Task: estimate the MACE-MPA-0 (machine-learned potential) result for Bi2TiAlO6 [R3] (remark: without LO-TO splitting).
Answer: highest-frequency Γ mode without LO–TO splitting 594 cm^-1

Task: estimate the DFT (PBEsol) result for CdSeTe₂Zn₂ [No. 8] (remark: without LO-TO splitting).
Answer: highest-frequency Γ mode without LO–TO splitting 208 cm^-1

Q: What does DFT (PBEsol) give for titanium dioxide [No. 137] (under 8 GPa pressure) (remark: without LO-TO splitting)?
A: The highest-frequency Γ mode without LO–TO splitting is 715 cm^-1.
Experimentally, TiO2 (rutile, P42/mnm) at ambient pressure has a highest zone-centre phonon of 826 cm⁻¹ (single crystal, B2g mode).

Task: estimate the vdW-DF-C09 result for zinc-blende GaAs [F-43m] (remark: without LO-TO splitting).
Answer: highest-frequency Γ mode without LO–TO splitting 266 cm^-1
In experiments on it, the highest zone-centre phonon is 269 cm⁻¹ (far-infrared ellipsometry).

Task: estimate the DFT-LDA result for ordered Mg₀.₂Hg₀.₈O [No. 160] (remark: without LO-TO splitting).
Answer: highest-frequency Γ mode without LO–TO splitting 615 cm^-1

Q: What does PET-OMat-S (machine-learned potential) give for wurtzite InN [P63mc] (-0.75% uniaxial strain along [1-100]) (remark: without LO-TO splitting)?
A: The highest-frequency Γ mode without LO–TO splitting is 540 cm^-1.
Measurements on InN (F-43m) find a highest zone-centre phonon of 457 cm⁻¹ (film, Raman scattering).

Task: estimate the DFT (PBE) result for wurtzite BeS [P63mc] (remark: without LO-TO splitting).
Answer: highest-frequency Γ mode without LO–TO splitting 595 cm^-1

Task: estimate the GFN1-xTB (tight binding) result for rocksalt titanium carbide ([001] axis strained uniaxially by -2%) (remark: without LO-TO splitting).
Answer: highest-frequency Γ mode without LO–TO splitting 449 cm^-1

Task: estimate the TPSS result for cadmium oxide [No. 225] (remark: without LO-TO splitting).
Answer: highest-frequency Γ mode without LO–TO splitting 262 cm^-1
As measured, CdO (Fm-3m) has a highest zone-centre phonon of 262 cm⁻¹ (rocksalt, infrared measurements).